Simulation summary

[DFT (LDA)] Ni3Al (Fm-3m), at 6 GPa: volume = 10.3 Å³ per atom
[AM05] RhTa2 (#140): density of states within about 0.2 eV of the Fermi level = 0.721 states/eV per atom
[DFT-PBEsol] Gd2SeO (#166): magnetic moment = 0.00 μB per atom
[DFT-r2SCAN] TiRuSr2O6 (#87): density of states within about 0.2 eV of the Fermi level = 0.203 states/eV per atom, spin polarisation near the Fermi level = -100 %, largest spin moment on one atom = 1.116 μB
[DFT-PBEsol] A-type lutetium(III) oxide: lowest optical phonon at the zone centre (negative if imaginary) = 101.6 cm⁻¹, mean electronic relative permittivity = 4.634, long-wavelength refractive index (mean over directions) = 2.153, birefringence (extraordinary less ordinary index) = -0.036; vs experimental value: Lu2O3 (Ia-3): electronic permittivity = 4, refractive index = 1.91 (polycrystal, at 1060 nm, prism method)
[DFT-PBE] Nb3S5Te, sheet: density of states within about 0.2 eV of the Fermi level = 0.920 states/eV per atom
[DFT-PBEsol] NiPdSi2 (#11), biaxial ε∥ = +0.75%, (001) plane: volume = 13.4 Å³ per atom
[DFT-r2SCAN] delafossite TaAgN2, biaxial ε∥ = -1%, (0001) plane: hole mass (harmonic mean over directions) = 0.350 m_e, energy relative to the unstrained cell = 3.831 meV/atom, mean in-plane stress, positive in tension = -4.377 GPa